Computed values

When a neutral tellurium vacancy in Ba11Sb4Te5 (space group No. 9) (Te-rich) is calculated with r2SCAN+rVV10, the formation energy is 4.40 eV.
When the (211) surface of Co4GaAl3 (space group Im-3m) is calculated with r2SCAN meta-GGA, the work function is 4.54 eV.
We ran r2SCAN meta-GGA on the (001) surface of HfRu2In2 (space group I4/mmm) (slab: large) and found that its adsorption energy of CO by r2SCAN is -0.19 eV.
When ordered Ga0.8Al0.2N (space group No. 115) is calculated with r2SCAN meta-GGA, the electronic permittivity is 5.19. Measurements on Ga0.8Al0.2N (alloy, P63mc) find an electronic permittivity of 4.77 (film, in the basal plane, room-temperature infrared reflectance fit).
When Cu2P4ScYZn2 (space group No. 156) is calculated with r2SCAN meta-GGA, the density is 5.05 g/cm³, the energy above competing phases is 4 meV/atom and the cohesive energy is 4.11 eV/atom.
We ran r2SCAN meta-GGA on KPt8Si8 (space group No. 89) and found that its bulk modulus is 136 GPa.
When CsK6Lu7Hf5O24 (space group C2/m) is calculated with r2SCAN meta-GGA, the energy above competing phases is 63 meV/atom.
When Hf5N10Y4 (space group No. 10) is calculated with r2SCAN meta-GGA, the theoretical band gap is 0.00 eV.
When Nd4O5Se (space group No. 164) is calculated with HSE06 hybrid DFT (remark: 4f levels left out), the theoretical least direct gap is 3.65 eV.
When Zr28Ti8CoIn8Pb8C20Bi3 (space group Cm) is calculated with r2SCAN meta-GGA, the density is 7.74 g/cm³, the energy above competing phases is 69 meV/atom, the cohesive energy is 6.02 eV/atom and the states at Fermi level is 0.33 per eV per atom.
When N20Zr19(130) surface (space group No. 87) is calculated with r2SCAN meta-GGA, the surface energy is 1.68 J/m2.
We ran G0W0@r2SCAN (with r2SCAN's spin-orbit coupling added) on orthorhombic GeN2Zn and found that its theoretical least direct gap by G0W0 with spin-orbit coupling is 3.45 eV and its theoretical excess of the least direct gap over the band gap by G0W0 with spin-orbit coupling is 0.00 eV.
We ran r2SCAN meta-GGA on orthorhombic NaO3Ta (space group No. 62) and found that its volume is 11.7 Å³/atom. Experimentally, it has a volume of 11.74 Å³/atom (diffraction).
We ran r2SCAN meta-GGA on BaNbO6RbZr (space group No. 166) and found that its bulk modulus is 173 GPa.
When AsNiSc (space group No. 62) is calculated with r2SCAN meta-GGA (remark: another defect is cheaper), the energy of the cheapest swap of two unlike atoms is 3.58 eV.
When SSnSr3 (space group No. 62) is calculated with HSE06 hybrid DFT, the theoretical band gap is 1.18 eV.